Calculated properties

YbPt3Ga2 (P6/mmm) by r²SCAN → volume 18 Å³/atom
La2Ni2Al (Immm) by r²SCAN → volume 21 Å³/atom
Ca2RhSnGe (C2/m) by r²SCAN → volume 24 Å³/atom
Ba2AgPuS5 (Cmc2_1) by r2SCAN+rVV10 → volume 26 Å³/atom
Mn (C2/m) by r²SCAN → volume 15 Å³/atom [experiment: Mn (I-43m): volume = 12.21 Å³/atom (298 K, diffraction)]
Y2AuO2 (I4/mmm) by r²SCAN → volume 18 Å³/atom
Cs2NbCl4F2 (C2/m) by r2SCAN+rVV10 → volume 28 Å³/atom
Nb5O9 (P-1) by r²SCAN → volume 12 Å³/atom
CeVI6 (P-31m) by r2SCAN+U+rVV10 → volume 40 Å³/atom
Ti2ZnAl3 (Cmmm) by r²SCAN → volume 15 Å³/atom
FrCrTe2 (R3m) by r2SCAN+rVV10 → volume 33 Å³/atom
TiTa2Nb (P4/mmm) by r²SCAN → volume 18 Å³/atom
MgHfTi (Cmcm) by r²SCAN → volume 21 Å³/atom
SrMgPdSi2 (I-4m2) by r²SCAN → volume 20 Å³/atom
Ag9AlS6 (P1) by r²SCAN → volume 20 Å³/atom
NaRuO3 (R-3) by r²SCAN → volume 12 Å³/atom
YRh2Sn (P4/mmm) by r²SCAN → volume 18 Å³/atom
MnN (P-1) by r²SCAN → volume 11 Å³/atom
Fr2K5O2Cl3 (I4/mmm) by r2SCAN+rVV10 → volume 30 Å³/atom
Tb7FeI12 (R-3) by r2SCAN+rVV10 → volume 36 Å³/atom
Hf3NbPd2 (P4/mmm) by r²SCAN → volume 19 Å³/atom
Ti5Ni3 (I4/mcm) by r²SCAN → volume 14 Å³/atom
Sr2Rh2Cu (Immm) by r²SCAN → volume 22 Å³/atom
Nb2VCo3 (P6_3/mmc) by r²SCAN → volume 13 Å³/atom